{"formula": "ordered SnS1.75Se0.25", "sg": "R3m, no. 160", "xc": "optB88-vdW", "remark": "doubtful: it includes the strain energy of another functional's geometry", "energy of formation [eV per atom]": -0.4}
{"formula": "TaTi3Si4", "sg": "Pmmm, no. 47", "case": "biaxial ε_∥ = -1.2%, (100) plane", "xc": "LDA", "longest distance from Ta to its first shell of neighbours [Å]": 2.823, "strain normal to the (100) plane [%]": 1.251}
{"formula": "β-NiZn", "sg": "Pm-3m, no. 221", "xc": "CHGNet 0.3.0 (machine-learned potential)", "remark": "doubtful: the cell is unstable against strain in DFT", "elastic constant C11 [GPa]": 121.2, "elastic constant C12 [GPa]": 129.7, "elastic constant C44 [GPa]": 49.14}
{"formula": "Ba2FeNbO6", "sg": "Pmm2", "xc": "PBEsol", "remark": "doubtful: it includes the strain energy of another functional's geometry", "energy of formation [eV per atom]": -2.6}
{"formula": "Mg14WGa", "sg": "Amm2, no. 38", "xc": "PBEsol", "energy of formation [eV per atom]": 0.1}
{"formula": "TiRu3O8", "sg": "C2/m, no. 12", "case": "uniaxial [001] strain of -3%, laterally clamped", "xc": "PBE", "density of states within about 0.4 eV of the Fermi level [states/eV per atom]": 0.687}
{"formula": "WSeTe", "sg": "P-6m2", "case": "+2% biaxial strain in the (0001) plane", "xc": "GLLB-SC", "calculated smallest direct gap [eV]": 0.618}
{"formula": "ordered Mg0.25Cd0.25Zn0.5O", "sg": "P3m1, no. 156", "case": "biaxial ε_∥ = -1%, (11-20) plane", "xc": "PBE", "mean electron mass [electron masses]": 0.19}
{"formula": "3C-SiC", "sg": "F-43m", "case": "-2.4% uniaxial strain along [001]", "experimental value": "unstrained SiC (zincblende, F-43m): electron mass 0.31 m_e", "xc": "LDA", "mean electron mass [electron masses]": 0.30}
{"formula": "ZrRu2N3", "sg": "I4/mmm, no. 139", "xc": "rSCAN", "density of states within about 0.2 eV of the Fermi level [states/eV per atom]": 0.316, "spin polarisation near the Fermi level [%]": -48.99, "largest spin moment on one atom [μB]": 0.623}
{"formula": "cubic GeTiO3", "xc": "GW (G0W0 from PBE)", "calculated band gap [eV]": 3.1}
{"formula": "ordered Ga0.75Al0.25As0.75Sb0.25", "sg": "Cm, no. 8", "case": "sheared by +1.8% between the [010] and [100] axes", "xc": "PBEsol", "energy relative to the unstrained cell [meV/atom]": 0.754, "shear stress [GPa]": 0.553}
{"formula": "Li2CO3", "sg": "C2/m, no. 12", "experimental value": "Li2CO3 (C2/c): volume 9.74 Å³/atom (diffraction)", "xc": "PET-OMAD-S (machine-learned potential)", "volume [Å³ per atom]": 9}
{"formula": "SrSnSe2", "sg": "R-3m, no. 166", "xc": "PET-OMat-S (machine-learned potential)", "lowest optical phonon at the zone centre (negative if imaginary) [cm⁻¹]": 46.14}
{"formula": "Ag2NiSn", "sg": "Pmmn, no. 59", "xc": "r2SCAN", "remark": "doubtful: it includes the strain energy of another functional's geometry", "energy of formation [eV per atom]": 0.1}
{"formula": "BaTaTe3", "sg": "P63/mmc, no. 194", "case": "pressurized to 1.5 GPa", "xc": "PBEsol", "change in volume [%]": -3.053}